Computed values

compound & space group & case & method & result & experiment \\
\hline
Mn₃Ir₂Al₃ & P6̄m2 & - & DFT-PBE & a-axis length 4.250 Å; unit-cell edge length c 7.803 Å & - \\
RuTe₂ & Pa3̄ & Bi_Te, 1/16 substitution & DFT-r2SCAN & a-axis length 6.456 Å; avg. dopant–NN distance (4 neighbors) 2.768 Å; per-atom volume change ΔV/V_0 0.742 % & - \\
Pb3GeI8 & - & sheet & DFT-PBEsol & a-axis length 4.431 Å; unit cell dimension b 15.49 Å; average nearest-neighbor distance ⟨d_NN⟩ 3.120 Å; thickness d from the bottommost to the topmost atom 3.800 Å; average nearest-neighbor distance around Ge (CN = 6) 3.011 Å & - \\
VNbSe₂S₂ & P3m1 & Br_Se (next to 3 Nb), 1/8 substitution & rev-vdW-DF2 & a-axis length 3.365 Å; unit-cell edge length c 12.02 Å; avg. dopant–NN distance (3 neighbors) 2.732 Å; per-atom volume change ΔV/V_0 1.375 % & - \\
TiSiO₄ & P2 & - & DFT-PBEsol & a-axis length 5.824 Å; unit cell dimension b 5.333 Å; unit-cell edge length c 9.238 Å; calculated density 2.430 g/cc; average nearest-neighbor distance ⟨d_NN⟩ 1.676 Å; conventional-cell β 90.08 degrees & - \\
ordered Mg₀.₂₅Zn₀.₇₅S & P3m1 & - & DFT-PBEsol & a-axis length 3.832 Å; unit-cell edge length c 12.60 Å; calculated density 3.614 g/cc; average nearest-neighbor distance ⟨d_NN⟩ 2.334 Å; minimum interatomic distance 2.318 Å & - \\
InSb3Se3Te3 & - & sheet & DFT-PBE & a-axis length 4.195 Å; unit cell dimension b 7.248 Å; average nearest-neighbor distance ⟨d_NN⟩ 2.863 Å; thickness d from the bottommost to the topmost atom 7.176 Å; average nearest-neighbor distance around Se (CN = 3) 2.862 Å & - \\
ZrPtGe & F4̄3m & Lu_Zr, 1/8 substitution & DFT-PBEsol & a-axis length 6.152 Å; avg. dopant–NN distance (4 neighbors) 2.720 Å; per-atom volume change ΔV/V_0 0.947 % & - \\
NbC & P6₃/mmc & - & DFT-PBE & a-axis length 3.705 Å; unit-cell edge length c 4.424 Å; calculated density 6.624 g/cc; average nearest-neighbor distance ⟨d_NN⟩ 2.139 Å; minimum interatomic distance 2.139 Å & NbC (face-centred cubic, Fm-3m): density 7.8 g/cm³ \\
HfNiSi₂ & Pmn2₁ & Al_Ni, x_Al = 12.5% & DFT-PBEsol & a-axis length 3.944 Å; unit cell dimension b 5.535 Å; unit-cell edge length c 5.130 Å; avg. dopant–NN distance (7 neighbors) 2.572 Å; per-atom volume change ΔV/V_0 1.522 % & - \\
trigonal K₃NaCr₂O₈ & - & - & DFT-PBEsol & a-axis length 5.823 Å; unit-cell edge length c 7.485 Å & a = 5.857, c = 7.521 Å (X-ray diffraction) \\
GeSi3 & P3m1 & - & DFT-PBEsol & a-axis length 3.864 Å; unit-cell edge length c 19.15 Å & - \\
La2IrAgSb2 & R3m & Pb substituting for Ag, 1 in 4 & DFT-PBE & a-axis length 4.740 Å; unit-cell edge length c 26.71 Å; avg. dopant–NN distance (8 neighbors) 3.266 Å; per-atom volume change ΔV/V_0 3.218 % & - \\
ordered Sn₀.₂₅Si₀.₇₅ & Cmcm & - & DFT-r2SCAN & a-axis length 8.095 Å; unit cell dimension b 11.47 Å; unit-cell edge length c 4.031 Å; calculated density 3.600 g/cc; average nearest-neighbor distance ⟨d_NN⟩ 2.402 Å; d_min (non-H atoms only) 2.348 Å & - \\
MgHgSeTe & P3m1 & Al substituting for Mg, 25% Al & DFT-r2SCAN & a-axis length 4.511 Å; unit-cell edge length c 7.171 Å; avg. dopant–NN distance (4 neighbors) 2.606 Å; per-atom volume change ΔV/V_0 0.672 % & - \\
CdHgSSe & R3m & Sb_Hg, ε_biaxial = -1.5%, strain plane (0001) in the ordered-cell basis, doping level 1/7 & DFT-PBEsol & a-axis length 4.174 Å; unit-cell edge length c 21.43 Å; avg. dopant–NN distance (4 neighbors) 2.680 Å; per-atom volume change ΔV/V_0 2.162 % & - \\
InGaNAs & - & (11-20) film, ≈7-Å-thick layer, indices in the ordered crystal's lattice basis & DFT-PBE & a-axis length 6.431 Å; unit cell dimension b 6.952 Å; average nearest-neighbor distance ⟨d_NN⟩ 2.175 Å; thickness d from the bottommost to the topmost atom 6.958 Å & - \\
TaMoSe2Te2 & P3m1 & Br substituting for Te (next to 3 Ta), 1 in 8 & r²SCAN+D3(BJ) & a-axis length 3.471 Å; unit-cell edge length c 13.55 Å; avg. dopant–NN distance (3 neighbors) 2.707 Å; per-atom volume change ΔV/V_0 -1.016 % & - \\
MoSiC2 & P3m1 & - & DFT-PBEsol & a-axis length 3.098 Å; unit-cell edge length c 16.49 Å & - \\
Ti₃GeO₈ & Pm & - & DFT-PBEsol & a-axis length 5.822 Å; unit cell dimension b 3.726 Å; unit-cell edge length c 8.830 Å & - \\
B6As & R-3m & Si substituting for As, 1 in 4 & DFT-PBEsol & a-axis length 6.112 Å; unit-cell edge length c 11.92 Å; avg. dopant–NN distance (3 neighbors) 1.991 Å; per-atom volume change ΔV/V_0 -0.047 % & - \\
K₂PdBr₄ & P4/mmm & Cu_Pd, x_Cu = 16.7% & DFT-PBEsol & a-axis length 7.326 Å; unit-cell edge length c 4.263 Å; avg. dopant–NN distance (4 neighbors) 2.407 Å; per-atom volume change ΔV/V_0 -0.218 % & - \\
LiFeP & P4/nmm & Sb_P, x_Sb = 12.5% & DFT-PBEsol & a-axis length 3.694 Å; unit-cell edge length c 5.962 Å; avg. dopant–NN distance (4 neighbors) 2.469 Å; per-atom volume change ΔV/V_0 3.503 % & - \\
HfSnSSe₃ & P3m1 & Cl_S, 1/4 substitution & r²SCAN+D3(BJ) & a-axis length 3.764 Å; unit-cell edge length c 12.31 Å; avg. dopant–NN distance (3 neighbors) 2.780 Å; per-atom volume change ΔV/V_0 1.356 % & - \\
BN & P6̄m2 & - & rVV10 & a-axis length 2.520 Å; unit-cell edge length c 6.597 Å; calculated density 2.272 g/cc; average nearest-neighbor distance ⟨d_NN⟩ 1.455 Å; average layer spacing d_avg 3.298 Å & a = 2.504, c = 6.661 Å (α, hexagonal); BN (phase not stated): density 2.3 g/cm³ (ceramic, 298 K) \\
NbWS₄ & P6̄m2 & P_S (next to 3 W), 1/16 substitution & PBE+D3(BJ) & a-axis length 3.236 Å; unit-cell edge length c 11.88 Å; avg. dopant–NN distance (3 neighbors) 2.429 Å; per-atom volume change ΔV/V_0 -0.438 % & - \\
marcasite-type RuSb₂ & Pnnm & Fe_Ru, 25% Fe doping, -2.4% biaxial strain in the (001) plane & DFT-PBE & a-axis length 5.874 Å; unit cell dimension b 6.581 Å; unit-cell edge length c 3.244 Å; avg. dopant–NN distance (6 neighbors) 2.576 Å; per-atom volume change ΔV/V_0 -0.844 % & - \\
Ge2SiN4 & Imma & Ga substituting for Si, 1 in 4 & DFT-PBEsol & a-axis length 5.716 Å; unit cell dimension b 5.758 Å; unit-cell edge length c 8.125 Å; avg. dopant–NN distance (6 neighbors) 2.031 Å; per-atom volume change ΔV/V_0 1.971 % & - \\
TaNb₂N₃ & P6̄m2 & - & DFT-PBEsol & a-axis length 2.931 Å; unit-cell edge length c 8.588 Å; calculated density 10.62 g/cc; average nearest-neighbor distance ⟨d_NN⟩ 2.213 Å; minimum interatomic distance 2.211 Å & - \\
YAl2 & Fd-3m & - & DFT-r2SCAN & a-axis length 7.849 Å & a = 7.863 Å (powder XRD) \\
Pt₂Si₃ & P6₃/mmc & - & DFT-PBE & a-axis length 3.940 Å; unit-cell edge length c 12.10 Å; calculated density 9.690 g/cc; average nearest-neighbor distance ⟨d_NN⟩ 2.478 Å; minimum interatomic distance 2.434 Å & Pt2Si3 (P63/mmc): a = 3.841, c = 11.924 Å (film, X-ray diffraction) \\
Li₂RhPtGa₄ & R3̄m & Sn_Ga (14-fold site), in-plane biaxial strain of +2%, (0001) orientation (pseudocubic {111}), 1-in-16 substitution & DFT-PBE & a-axis length 4.428 Å; unit-cell edge length c 21.20 Å; avg. dopant–NN distance (14 neighbors) 2.920 Å; per-atom volume change ΔV/V_0 0.792 % & - \\